Simulation summary

Within GFN1-xTB (tight binding), Ga7YP8 in P3m1 (remark: without LO-TO splitting) is found to have a highest-frequency Γ mode without LO–TO splitting of 485 cm⁻¹.
Within DFT-r2SCAN, InN (remark: without LO-TO splitting) is found to have a highest-frequency Γ mode without LO–TO splitting of 572 cm⁻¹. In the lab, InN (F-43m) shows a highest zone-centre phonon of 457 cm⁻¹ (film, Raman scattering).
Sn2GeSiO8 in R3m was studied in PET-MAD-S 1.6 (machine-learned potential) (remark: without LO-TO splitting), where its highest-frequency Γ mode without LO–TO splitting equals 1122 cm⁻¹.
CuGaSeTe in #123 was studied in DFT-PBE (remark: without LO-TO splitting), where its highest-frequency Γ mode without LO–TO splitting equals 172 cm⁻¹.
Within r2SCAN+D3(BJ), trigonal Se (remark: without LO-TO splitting) is found to have a highest-frequency Γ mode without LO–TO splitting of 232 cm⁻¹. In the lab, it shows a highest zone-centre phonon of 233 cm⁻¹ (trigonal, vibrational spectroscopy).
Within DFT-PBE, KF in #225 (ε_biax = +2.4% in the (111) plane) (remark: without LO-TO splitting) is found to have a highest-frequency Γ mode without LO–TO splitting of 155 cm⁻¹. When unstrained KF (Fm-3m) is measured, the highest zone-centre phonon is 185.8 cm⁻¹.
Ga₃As₂Sb in #156 was studied in DFT-r2SCAN (remark: without LO-TO splitting), where its highest-frequency Γ mode without LO–TO splitting equals 259 cm⁻¹.
Within rigid-ion Morse (force field), ordered Mg₀.₅Zn₀.₅Sn₂O₅ in #38 (remark: without LO-TO splitting) is found to have a highest-frequency Γ mode without LO–TO splitting of 834 cm⁻¹.
Within MACE-MPA-0 (machine-learned potential), BaSnHfZrO₆ in #160 (remark: without LO-TO splitting) is found to have a highest-frequency Γ mode without LO–TO splitting of 763 cm⁻¹.
Within DFT-PBEsol, AlB2-type VB₂ (remark: without LO-TO splitting) is found to have a highest-frequency Γ mode without LO–TO splitting of 945 cm⁻¹.
Within DFT-PBEsol, alpha-cristobalite-like CO₂ (ε_biax = -3.6% in the (001) plane) (remark: without LO-TO splitting) is found to have a highest-frequency Γ mode without LO–TO splitting of 1256 cm⁻¹. Experimentally, CO2 (alpha-CO2 (cubic), Pa-3) has a highest zone-centre phonon of 2344 cm⁻¹ (film, 65 K, infrared transmission spectroscopy).
SnSi₂Ge₃ in #156 was studied in revPBE (remark: without LO-TO splitting), where its highest-frequency Γ mode without LO–TO splitting equals 375 cm⁻¹.
Within PET-OMat-S (machine-learned potential), Al2Ni3P in R-3m (remark: without LO-TO splitting) is found to have a highest-frequency Γ mode without LO–TO splitting of 471 cm⁻¹.
ordered Sn₀.₂₅Si₀.₇₅ in #156 was studied in PET-OMAD-S (machine-learned potential) (remark: without LO-TO splitting), where its highest-frequency Γ mode without LO–TO splitting equals 443 cm⁻¹.
ZrFeAuIn in P4mm was studied in PET-OMat-S (machine-learned potential) (remark: without LO-TO splitting), where its highest-frequency Γ mode without LO–TO splitting equals 193 cm⁻¹.
Within DFT-PBE, Cs2FBr in R-3m (remark: without LO-TO splitting) is found to have a highest-frequency Γ mode without LO–TO splitting of 141 cm⁻¹.